tetragonal ZrPt₁₂ (space group #139) / r2SCAN / volume per atom 16.7 Å³ per atom
monoclinic CuNbO₃(1 1 0) surface (space group #12) / r2SCAN / E_surf 0.59 J/m^2
MgTcSi62 (space group R3m) / r2SCAN / D_calc 2.42 g/cc / E_compound − E_competing phases 86 meV atom⁻¹ / cohesive energy per atom 4.59 eV/atom
orthorhombic MgSe₂ (space group #58) / G0W0 from r2SCAN (with r2SCAN's spin-orbit coupling added) / calculated offset of the smallest direct gap above the band gap in G0W0 with SOC 0.18 eV
Ca2P2O7·H2O (space group P21/c) / r2SCAN / volume per atom 11.6 Å³ per atom; vs experiment: volume = 12.40 Å³/atom (180 K, diffraction)
hexagonal Co₁₀Te₃ (space group #194) / a learned potential, on slabs that it relaxed and DFT didn't / Wulff-averaged surface energy from slabs optimized by a machine learning interatomic potential without DFT relaxation 0.95 J/m^2 / relative area of the predominant {hkl} family on the equilibrium crystal shape (ECS), from MLIP-optimized slabs without DFT reoptimization 62 % / equilibrium crystal shape (ECS) flatness (slabs relaxed by ML potential, not DFT) 1 / equilibrium crystal shape (ECS) elongation from MLFF-relaxed slabs without DFT relaxation 1.74 / Wulff particle sphericity Ψ (surface slabs relaxed by a machine-learning force field, not DFT) 0.89
tetragonal InReN₂ (space group #122) / r2SCAN / magnetization M 0.00 μB per atom
orthorhombic cesium tetrathiotungstate (Cs₂WS₄) (space group #62) / HSE06+D3 / volume per atom 31.9 Å³ per atom; vs experiment: volume = 33.20 Å³/atom (170 K, diffraction)
rhombohedral CaCoZr₂O₆ (space group #148) / HSE06 / calculated energy band gap 4.34 eV
trigonal La₂₁As₁₆Te₈ (space group #164) / r2SCAN+rVV10 / B_0 46 GPa
LiAgGa2O4 (space group Pc) / r2SCAN / shear modulus G 35 GPa / elastic modulus 93 GPa
monoclinic BiZnO₂Cl(1 0 0) surface (space group #11) / r2SCAN+rVV10 / E_surf 0.37 J/m^2
N-phase sodium niobate(11-20) surface, against: InP / r2SCAN+rVV10 (remark: a learned potential puts a cut that couldn't be used 0.18 J/m² lower) / E_vac − E_VBM (semilocal DFT) 7.17 eV / semilocal electron affinity χ = E_vac − E_C 3.83 eV
Yb4As3 (space group I-43d) / r2SCAN (remark: the magnetic order is undecided) / magnetization M 0.00 μB per atom
LaTcRuSi2 (space group I-4m2) / r2SCAN / volume per atom 18.2 Å³ per atom
orthorhombic BaIrZn₃ (space group #74) / r2SCAN / formation energy -0.41 eV/atom
hexagonal SrCd₂As₂ (space group #194) / r2SCAN+rVV10 / formation energy E_f of the most favorable swap defect between two different elements 2.62 eV
trigonal MnFe₂Co₃ (space group #164) / r2SCAN, from the Fermi surface / average plasma frequency ω_p 4.37 eV
orthorhombic MgGeN2 (space group Pna21), Li on Mg's site / the study of a defect (r2SCAN, against HSE06's band edges, with one trapped carrier's self-interaction removed) / dopant formation energy at mid-gap 1.47 eV
monoclinic Ca₂MgIrO₆ (space group #14) / HSE06 / calculated smallest direct gap 1.84 eV
orthorhombic BeSi₄O₉ (space group #37) / HSE06 with spin-orbit coupling where it matters, over all directions / effective mass of electrons 0.52 m₀
triclinic Mg₁₁Cd₆InSe₆S₁₂ (space group #1) / r2SCAN / magnetization M 0.00 μB per atom
monoclinic HgOS (space group #4) / r2SCAN+rVV10 / calculated energy band gap 1.27 eV
trigonal Ni₁₄Cu₁₀Ag₃ (space group #164), neutral copper vacancy (V_{Cu}), Cu-rich growth conditions / r2SCAN / formation enthalpy 1.22 eV
orthorhombic Cd₂Cr₃IrS₈ (space group #51) / r2SCAN / D_calc 5.09 g/cc / E_compound − E_competing phases 7 meV atom⁻¹ / cohesive energy per atom 4.00 eV/atom
orthorhombic Li₁₄MnN₅ (space group #63) / r2SCAN / D_calc 1.67 g/cc / E_compound − E_competing phases 47 meV atom⁻¹ / cohesive energy per atom 2.91 eV/atom
orthorhombic Sr₂Pt₂Al (space group #72) / r2SCAN / magnetization M 0.00 μB per atom
rhombohedral La₆NbO₁₂ (space group #148) / r2SCAN / volume per atom 16.1 Å³ per atom
TiBe8Ge7P16 (space group P-4), (101) surface / r2SCAN (remark: may be polar) / E_surf 1.26 J/m^2
orthorhombic ScClF₂(1 0 0) surface (space group #65) / r2SCAN+rVV10 (remark: about 0.8 eV less on a face of like energy) / semilocal electron affinity χ = E_vac − E_C 5.00 eV / E_vac − E_VBM (semilocal DFT) 9.33 eV
cubic Sr₂BiI (space group #227) / r2SCAN+rVV10 / D_calc 5.25 g/cc / cohesive energy per atom 3.44 eV/atom
tetragonal LiBaAgSiO₄ (space group #82) / r2SCAN / D_calc 5.38 g/cc / E_compound − E_competing phases 39 meV atom⁻¹ / cohesive energy per atom 5.24 eV/atom